Simulation summary

According to Boltzmann equation in PBEsol, HgZnSe$_2$ (Pna2$_1$) (temperature: 300) (remark: without scattering by electrons) has an average lattice thermal conductivity at room temperature from the Boltzmann transport equation (PBEsol) of 1.28 W/(m·K), a smallest principal value of the PBEsol BTE lattice thermal conductivity tensor at room temperature of 1.22 W/(m·K) and a PBEsol-BTE phonon thermal conductivity anisotropy factor (maximum/minimum) at room temperature of 1.13. At the Boltzmann equation in PBEsol level, SrWO$_4$ (P2$_1$/c) (temperature: 300) shows an average lattice thermal conductivity at room temperature from the Boltzmann transport equation (PBEsol) of 1.03 W/(m·K), a smallest principal value of the PBEsol BTE lattice thermal conductivity tensor at room temperature of 0.81 W/(m·K), a PBEsol-BTE phonon thermal conductivity anisotropy factor (maximum/minimum) at room temperature of 1.47, a phonon ⟨Γ/ω⟩ at room temperature (PBEsol, BTE) of 4.69 % and a coherence fraction κ$_C$/κ$_L$ at room temperature (PBEsol, BTE) of 48.75 %. Experimentally, SrWO4 (I41/a) has a thermal conductivity of 3 W/(m K) (single crystal, 298 K). At the Boltzmann equation in PBEsol level, HfSnO$_4$ (Cmmm) (temperature: 300, grain: 20) shows an average lattice thermal conductivity at room temperature from the Boltzmann transport equation (PBEsol) of 28.79 W/(m·K), a smallest principal value of the PBEsol BTE lattice thermal conductivity tensor at room temperature of 22.31 W/(m·K), a PBEsol-BTE phonon thermal conductivity anisotropy factor (maximum/minimum) at room temperature of 1.83, a phonon ⟨Γ/ω⟩ at room temperature (PBEsol, BTE) of 1.20 %, a coherence fraction κ$_C$/κ$_L$ at room temperature (PBEsol, BTE) of 1.00 % and an orientation-averaged lattice thermal conductivity κ$_{lat}$ including grain-boundary scattering (d = 20 nm, T = 300 K, PBEsol-BTE) of 8.84 W/(m·K). At the Boltzmann equation in PBEsol level, Ba3(AsO4)2 (R-3m) (temperature: 300) shows an average lattice thermal conductivity at room temperature from the Boltzmann transport equation (PBEsol) of 0.95 W/(m·K), a smallest principal value of the PBEsol BTE lattice thermal conductivity tensor at room temperature of 0.91 W/(m·K), a PBEsol-BTE phonon thermal conductivity anisotropy factor (maximum/minimum) at room temperature of 1.12, a phonon ⟨Γ/ω⟩ at room temperature (PBEsol, BTE) of 7.66 % and a coherence fraction κ$_C$/κ$_L$ at room temperature (PBEsol, BTE) of 33.61 %. According to Boltzmann equation in PBEsol, Cs$_5$SnP$_3$ (P2$_1$/c) (temperature: 300) has an average lattice thermal conductivity at room temperature from the Boltzmann transport equation (PBEsol) of 0.20 W/(m·K), a smallest principal value of the PBEsol BTE lattice thermal conductivity tensor at room temperature of 0.18 W/(m·K), a PBEsol-BTE phonon thermal conductivity anisotropy factor (maximum/minimum) at room temperature of 1.21, a phonon ⟨Γ/ω⟩ at room temperature (PBEsol, BTE) of 7.73 % and a coherence fraction κ$_C$/κ$_L$ at room temperature (PBEsol, BTE) of 66.61 %. At the Boltzmann equation in PBEsol level, ScSbO4 (Cmmm) (temperature: 300) shows an average lattice thermal conductivity at room temperature from the Boltzmann transport equation (PBEsol) of 28.89 W/(m·K), a smallest principal value of the PBEsol BTE lattice thermal conductivity tensor at room temperature of 17.33 W/(m·K), a PBEsol-BTE phonon thermal conductivity anisotropy factor (maximum/minimum) at room temperature of 2.53, a phonon ⟨Γ/ω⟩ at room temperature (PBEsol, BTE) of 1.08 % and a coherence fraction κ$_C$/κ$_L$ at room temperature (PBEsol, BTE) of 0.86 %. At the Boltzmann equation in PBEsol level, ZnGa$_2$GeN$_4$ (I-42m) (temperature: 300, grain: 20) shows an average lattice thermal conductivity at room temperature from the Boltzmann transport equation (PBEsol) of 89.11 W/(m·K), a smallest principal value of the PBEsol BTE lattice thermal conductivity tensor at room temperature of 87.55 W/(m·K), a PBEsol-BTE phonon thermal conductivity anisotropy factor (maximum/minimum) at room temperature of 1.05, a phonon ⟨Γ/ω⟩ at room temperature (PBEsol, BTE) of 0.38 %, a coherence fraction κ$_C$/κ$_L$ at room temperature (PBEsol, BTE) of 0.23 % and an orientation-averaged lattice thermal conductivity κ$_{lat}$ including grain-boundary scattering (d = 20 nm, T = 300 K, PBEsol-BTE) of 11.08 W/(m·K). According to Boltzmann equation in PBEsol, HgCd3GeTe6 (Cc) (temperature: 300) has an average lattice thermal conductivity at room temperature from the Boltzmann transport equation (PBEsol) of 0.34 W/(m·K), a smallest principal value of the PBEsol BTE lattice thermal conductivity tensor at room temperature of 0.32 W/(m·K), a PBEsol-BTE phonon thermal conductivity anisotropy factor (maximum/minimum) at room temperature of 1.12, a phonon ⟨Γ/ω⟩ at room temperature (PBEsol, BTE) of 4.63 % and a coherence fraction κ$_C$/κ$_L$ at room temperature (PBEsol, BTE) of 30.59 %. According to Boltzmann equation in PBEsol, eskolaite (Cr$_2$O$_3$) (temperature: 300, grain: 20) (remark: without scattering by spins) has an average lattice thermal conductivity at room temperature from the Boltzmann transport equation (PBEsol) of 33.84 W/(m·K), a smallest principal value of the PBEsol BTE lattice thermal conductivity tensor at room temperature of 27.84 W/(m·K), a PBEsol-BTE phonon thermal conductivity anisotropy factor (maximum/minimum) at room temperature of 1.65 and an orientation-averaged lattice thermal conductivity κ$_{lat}$ including grain-boundary scattering (d = 20 nm, T = 300 K, PBEsol-BTE) of 10.34 W/(m·K). In experiments on it, the thermal conductivity is 16 W/(m K) (300 K).